{"formula": "TiFe", "sg": "#221", "case": "+3.6% biaxial strain in the (001) plane", "xc": "GGA-PBE", "theoretical band-gap energy [eV]": 0.00, "expt.": "unstrained TiFe (CsCl type, Pm-3m): band gap = 0 eV (a metal, no gap)"}
{"formula": "B1 BaS", "xc": "GLLB-SC", "theoretical band-gap energy [eV]": 4.55, "expt.": "band gap = 3.78 eV"}
{"formula": "CaCd2As2", "sg": "#164", "xc": "PBE0", "theoretical band-gap energy [eV]": 1.45}
{"formula": "WMo3Te8", "sg": "#6", "case": "at 2 GPa", "xc": "r²SCAN", "theoretical band-gap energy [eV]": 0.00}
{"formula": "AsS", "sg": "#186", "xc": "rev-vdW-DF2", "theoretical band-gap energy [eV]": 0.00, "expt.": "AsS (P21/c): band gap = 2.4 eV (single crystal, photoconductivity threshold)"}
{"formula": "HfZr2TiO8", "sg": "#111", "xc": "WC", "theoretical band-gap energy [eV]": 3.35}
{"formula": "rhombohedral Sb", "case": "-1.5% uniaxial strain along [1-100]", "xc": "r²SCAN", "theoretical band-gap energy [eV]": 0.00, "expt.": "unstrained Sb (amorphous): band gap = 0.1 eV"}
{"formula": "LiNbO3", "sg": "C2/m", "xc": "WC", "theoretical band-gap energy [eV]": 3.55, "expt.": "LiNbO3 (R3c): optical gap = 3.85 eV (optical absorption)"}
{"formula": "InGa3N4", "sg": "#115", "xc": "PBE0", "theoretical band-gap energy [eV]": 2.78, "expt.": "In0.25Ga0.75N (alloy, wurtzite, P63mc): band gap = 2.71 eV (film, spectroscopic ellipsometry)"}
{"formula": "Ga3AlP4", "sg": "#8", "case": "+3% biaxial strain in the (001) plane", "xc": "GGA-PBE", "theoretical band-gap energy [eV]": 1.11}
{"formula": "K2Ca2AsBi", "sg": "#99", "case": "on the lattice of K2Ca2AsSb", "xc": "WC", "theoretical band-gap energy [eV]": 0.98}
{"formula": "NaBiS2", "sg": "#166", "case": "at 4.5 GPa", "xc": "GGA-PBEsol", "theoretical band-gap energy [eV]": 1.40, "expt.": "NaBiS2 (alloy, Fm-3m): band gap = 1.4 eV (nanostructure, optical absorption)"}
{"formula": "BaCl2", "sg": "P-62m", "xc": "HSE06@PBE", "theoretical band-gap energy [eV]": 5.83}
{"formula": "CuV2O6", "sg": "#2", "case": "+1.5% biaxial strain in the (010) plane", "xc": "PBE+rVV10L", "theoretical band-gap energy [eV]": 0.61}
{"formula": "Sc2GaN3", "sg": "#139", "case": "-3.6% uniaxial strain along [001]", "xc": "GW (G₀W₀@PBEsol)", "theoretical band-gap energy [eV]": 1.38}
{"formula": "ScNbS4", "sg": "#82", "xc": "B3LYP", "theoretical band-gap energy [eV]": 2.99}
{"formula": "Mo4Ge3Sn", "sg": "#160", "xc": "SCAN", "theoretical band-gap energy [eV]": 0.00}
{"formula": "TiZrS2Se2", "case": "sheet", "xc": "GGA-PBEsol", "theoretical band-gap energy [eV]": 0.00}
{"formula": "CdBiS2Cl", "sg": "#62", "case": "-2% biaxial strain in the (100) plane", "xc": "HSE06@PBE", "theoretical band-gap energy [eV]": 3.00}
{"formula": "SnGeO4", "sg": "#14", "xc": "GLLB-SC", "theoretical band-gap energy [eV]": 2.99}
{"formula": "ZnAl2S4", "sg": "#227", "case": "+0.8% uniaxial strain along [110]", "xc": "GLLB-SC", "theoretical band-gap energy [eV]": 3.91, "expt.": "unstrained ZnAl2S4 (spinel, Fd-3m): band gap = 3.42 eV"}
{"formula": "LuAlN2", "sg": "#141", "case": "on the lattice of YAlN2", "xc": "LAK", "theoretical band-gap energy [eV]": 2.12}
{"formula": "IrCo7", "sg": "#187", "case": "+1.5% biaxial strain in the (0001) plane", "xc": "GGA-PBEsol", "theoretical band-gap energy [eV]": 0.00}
{"formula": "β-Si3N4", "sg": "#176", "case": "started as P63/m", "xc": "GGA-PBE", "theoretical band-gap energy [eV]": 4.19, "expt.": "Si3N4 (Fd-3m): band gap = 4.85 eV (powder, soft X-ray emission and absorption)"}
{"formula": "BaZrPb2Se7", "sg": "Imma", "case": "at 1.5 GPa", "xc": "LDA", "remark": "doubtful: the gap is so narrow that the bands may be crossed or inverted", "theoretical band-gap energy [eV]": 0.03}
{"formula": "Si2GeO6", "sg": "#21", "case": "-1.5% biaxial strain in the (100) plane", "xc": "PBE0@PBE", "theoretical band-gap energy [eV]": 7.21}
{"formula": "TaNbO5", "sg": "#6", "case": "+1% biaxial strain in the (001) plane", "xc": "GGA-PBE", "theoretical band-gap energy [eV]": 1.53}
{"formula": "TaMoN2", "sg": "#164", "xc": "PBE+SOC", "theoretical band-gap energy [eV]": 0.00}
{"formula": "CdZn3O4", "sg": "#1", "xc": "GGA-PBEsol", "theoretical band-gap energy [eV]": 0.25, "expt.": "CdZn3O4 (alloy, P63mc): band gap = 2.46 eV (film, near-band-edge luminescence)"}
{"formula": "M'-YTaO4", "case": "started as P2/c", "xc": "r²SCAN", "theoretical band-gap energy [eV]": 4.50, "expt.": "band gap = 5.1 eV (powder, absorption edge and luminescence excitation)"}
{"formula": "IrWO5", "sg": "#107", "xc": "GGA-PBEsol", "theoretical band-gap energy [eV]": 0.00}
{"formula": "MgPbO2", "sg": "#129", "case": "+1.6% uniaxial strain along [001], other dimensions held", "xc": "GW (G₀W₀@PBE)", "theoretical band-gap energy [eV]": 2.77}